monoclinic Ni$_{2}$PtFe$_{3}$ in C2/m was studied in PBEsol, where its a equals 8.103 Å, its b-axis lattice constant equals 3.579 Å, its unit-cell edge length c equals 5.113 Å, its ρ equals 11.37 g/cm³, its average nearest-neighbor distance equals 2.490 Å and its ∠(a, c) of the conventional cell equals 109.0 °.

Within PBE+D3(BJ), trigonal Mo$_{2}$Se$_{3}$Te in P$\bar{3}$m1 is found to have a computed largest energy gap near the Fermi level of 0.431 eV and a computed electronic gap between occupied and empty levels of 0.431 eV. As measured, Mo2Se3Te (alloy, P63/mmc) has an optical gap of 1.42 eV (1 layer, photoluminescence peak).

tetragonal Pt$_{5}$Pd$_{3}$ in I4/mmm was studied in PET-OMat-S (machine-learned potential), where its mean atomic volume equals 15 Å³ per atom.

Within r2SCAN, the (11$\bar{2}$0) surface plane of rhombohedral Pb$_{2}$STe in R$\bar{3}$m (4.4 Å film) (remark: doubtful: it includes the strain energy of another functional's geometry) is found to have a specific surface energy of 0.2 J m⁻².